Computed values

| Crystal | Symmetry | Theory | Calculated energy gap [eV] | measured |
|---|---|---|---|---|
| PbSn2I6 | R-3m, rhombohedral | DFT-HSE06 | 2.45 | - |
| Pb2SBr2 | P-3m1, trigonal | DFT-HSE06 | 2.07 | - |
| NaClO2 | C2/c | evGW0 | 6.50 | - |
| SrPbS2 | R-3m | DD-r2SCANH with spin-orbit coupling | 2.42 | - |
| HgSnF6 | R-3, rhombohedral | DFT-HSE06 | 4.51 | - |
| wolframite-type magnesium tungsten oxide | - | DD-r2SCANH with spin-orbit coupling | 5.86 | optical gap = 4.17 eV (at an unstated temperature, by ultraviolet–visible spectroscopy, on a sample made by solid-state reaction) |
| Li2BaPb | Pmmn | DFT-HSE06 | 0.00 | - |
| Zn2NBr | Ima2, orthorhombic | DFT-r2SCAN | 2.21 | Zn2NBr (Pna21): band gap = 3.28 eV |
| La3Pt8 | P-4m2, tetragonal | DFT-r2SCAN | 0.00 | - |
| t-barium tin tetrafluoride | - | DFT-HSE06 | 4.80 | - |
| anticotunnite lithium sulphide | - | DFT-r2SCAN | 4.54 | - |
| PbHfO3 (lead hafnium oxide) | R3c, rhombohedral | DFT-PBEsol | 2.91 | PbHfO3 (perovskite, Pbam): band gap = 3.4 eV (optical measurement) |
| K3Sn3Sb2As | Cmc21, orthorhombic | DFT-HSE06 | 0.90 | - |
| Sc2C (discandium carbide) | P-3m1, trigonal | DFT-r2SCAN | 0.00 | - |
| ZrV2O7 (zirconium pyrovanadate) | R-3m, rhombohedral | DFT-HSE06 | 4.03 | ZrV2O7 (Pa-3): optical gap = 2.05 eV (ceramic, 298 K, UV-vis absorption) |
| PdSe6Br2 | P-1 | optB86b-vdW | 0.62 | - |